Simulation summary

| compound | symmetry | system | measured | method | computed bandgap [eV] |
|---|---|---|---|---|---|
| Ta2Co | I4/mcm | - | band gap = 0 eV (C16, a metal, no gap) | LDA (VWN) | 0.0 |
| Na2SnF6 | P-31m | - | - | DFT-HSE06 | 7.7 |
| Al7As5Sb2 | R3m | - | - | HISS | 1.3 |
| In5Al3P8 | Cm | on the lattice of In5Al3As8 | - | DSH | 1.6 |
| Mo2 N3 Ti1 Zr6 | C2/m | - | - | DFT-r2SCAN | 0.0 |
| Na2 Te5 | C2/m | - | - | DFT-HSE06 | 0.5 |
| Ag1 Ba2 Cu1 S4 | C2/m | at the lattice parameters of Sr2AgCuS4 | - | DFT-HSE06 | 0.7 |
| Nb2 Ta1 W5 | I4/mmm | at the lattice parameters of TaW5Mo2 | - | DFT-HSE06 | 0.0 |
| N3 W1 Y1 | Ama2 | - | - | GW (G0W0@HSE06) | 2.7 |
| Al1 Au2 Y1 | Fm-3m | - | - | WC | 0.0 |
| SrPd2Ga3 | P6/mmm | - | - | r²SCAN+rVV10 | 0.0 |
| Cu3 S3 Se1 Ta1 | R3m | - | - | GW (G0W0@r²SCAN) | 2.7 |
| HgCd4S2Se3 | R3m | - | - | HISS+SOC | 1.4 |
| Ba2 O1 Te1 | P4/nmm | +1.5% [001]/[100] shear strain | unstrained Ba2 O1 Te1 (P4/nmm): band gap = 2.93 eV (single crystal, optical absorption edge) | DFT-HSE06 | 2.6 |
| diyttrium carbide electride | - | biaxial ε∥ = -1.6%, (0001) plane | unstrained Y2C (R-3m): band gap = 0 eV (metallic, no gap) | r²SCAN+D3(BJ)-ATM | 0.0 |
| scandium vanadate | C2/m | - | ScVO4 (I41/amd): optical gap = 3.49 eV (77 K, lowest band of the luminescence excitation spectrum) | M05-2X | 7.2 |